- HfZnF$_{6}$ (Fm$\bar{3}$m): DFT (PBE) calculated band gap 6.1 eV
- InSc$_{7}$N$_{8}$ (C2/m): r2SCAN meta-GGA hole mass (harmonic mean over directions) 0.472 m_e
- Ti2WNiSi4 (Pm), -3% biaxial strain in the (100) plane, other dimensions held: MACE-MPA-0 (machine-learned potential) energy relative to the unstrained cell 29.67 meV/atom, mean in-plane stress, positive in tension -12.24 GPa
- TiHfO$_{4}$ (P2$_{1}$2$_{1}$2): DFT (PBE) calculated smallest direct gap 2.612 eV
- 4H-SiC (P63mc): HSE03 calculated band gap 3.0 eV; vs measured: band gap 3.26 eV (4H, indirect)
- NiCoIn (P63/mmc): SCAN density of states within about 0.2 eV of the Fermi level 1.044 states/eV per atom, spin polarisation near the Fermi level -59.05 %, largest spin moment on one atom 1.588 μB
- SrGa2PbO6 (R-3), at 3 GPa: r2SCAN meta-GGA volume 14 Å³/atom
- R8 Si (R$\bar{3}$): PET-OMat-S (machine-learned potential) volume 18 Å³/atom; vs measured: Si (Fd-3m): volume 20.02 Å³/atom (diffraction)
- WNbO$_{5}$ (I4mm): DFT (PBEsol) formation energy -2.3 eV/atom
- BiTl$_{2}$Na (Fm$\bar{3}$m): DFT (PBE) (remark: doubtful: differences from other cells or methods may come from unequal k-meshes, smearings or other settings) lowest optical phonon at the zone centre (negative if imaginary) 59.16 cm⁻¹
- sinoite (Si$_{2}$N$_{2}$O), -3% biaxial strain in the (001) plane: MACE-MPA-0 (machine-learned potential) volume 12 Å³/atom; vs measured: unstrained Si2N2O (Cmc21): volume 11.76 Å³/atom (diffraction)
- GaLi$_{3}$ (Fm$\bar{3}$m): DFT-LDA (remark: without LO-TO splitting) highest zone-center phonon frequency 404 cm-1
- anatase TiO2 (I41/amd), +2% uniaxial strain along [110], other dimensions held: Buckingham (force field) energy relative to the unstrained cell 4.251 meV/atom, uniaxial stress, positive in tension 5.884 GPa
- FeBe$_{2}$BaO$_{4}$ (P$\bar{6}$2c): PBE+U lattice constant a 4.995 Å, lattice constant c 9.263 Å
- NbTeF$_{2}$ (P4/mmm): DFT (PBEsol) lattice constant a 4.044 Å, lattice constant c 5.378 Å, density 4.882 g/cm³, mean distance to the nearest neighbour 2.189 Å, shortest distance from Nb to its first shell of neighbours 2.022 Å, longest distance from Nb to its first shell of neighbours 2.022 Å
- Si$_{2}$GeSn (P$\bar{4}$m2), -1% uniaxial strain along [001]: HSE06@PBE calculated smallest direct gap 0.783 eV
- Sn$_{2}$PO$_{4}$Cl (Ama2), +1.6% biaxial strain in the (001) plane, other dimensions held: DFT (PBEsol) mean electron effective mass 0.59 m_e
- A15 Nb3Sn (Pm-3n): PET-MAD-S 1.6 (machine-learned potential) formation energy -0.2 eV/atom; vs measured: NbSn0.3333 (alloy, Pm-3n): formation enthalpy -21.59 kJ/mol, or -0.1678 eV/atom (298 K, Knudsen effusion mass spectrometry at high temperature)
- SnCdO$_{3}$ (C2/m), -2% biaxial strain in the (010) plane: MACE-MPA-0 (machine-learned potential) energy relative to the unstrained cell 7.103 meV/atom, mean in-plane stress, positive in tension -3.948 GPa
- HfAl$_{2}$SrO$_{6}$ (P4/mmm): TPSS mean electron effective mass 0.56 m_e
- InSb, sheet: DFT (PBE) formation energy 0.1 eV/atom
- Al$_{2}$Mn$_{2}$BaO$_{6}$ (I$\bar{4}$2m): PBE+U volume 17 Å³/atom
- Ni$_{2}$PdPt (Cm), spins ferromagnetic: DFT (PBEsol) volume 13 Å³/atom
- Ca$_{2}$RbAsSe (I$\bar{4}$m2): BLYP hole mass (harmonic mean over directions) 1.363 m_e
- NaPbI3 (Pm-3m): DFT (PBE) formation energy -0.8 eV/atom
- WVSSe$_{3}$ (P3m1), +3% biaxial strain in the (0001) plane: PBE+D3(BJ) calculated band gap 0.0 eV
- AuK$_{5}$CSe (R3m): DFT (PBE) density 2.469 g/cm³, mean distance to the nearest neighbour 2.824 Å, lattice constant a 5.435 Å, mean distance from the Se site to its first shell of neighbours 2.660 Å
- FeCo7 (P4/mmm): DFT (PBEsol) density of states within about 0.2 eV of the Fermi level 1.025 states/eV per atom, spin polarisation near the Fermi level -70.38 %, largest spin moment on one atom 2.668 μB
- GeSi$_{2}$ (Cm), -2% uniaxial strain along [010]: GFN1-xTB (tight binding) energy relative to the unstrained cell 3.385 meV/atom, uniaxial stress, positive in tension -2.413 GPa
- hexagonal GeSb$_{2}$Te$_{4}$: DFT-LDA elastic constant C33 52.11 GPa, elastic constant C44 35.39 GPa
- rutile HfO$_{2}$: HSE06@PBE calculated smallest direct gap 5.699 eV; vs measured: HfO2 (phase not stated): smallest direct gap 5.9 eV
- Bi2OSe2, sheet: DFT (PBE) mean in-plane Young's modulus of the sheet 151.2 N/m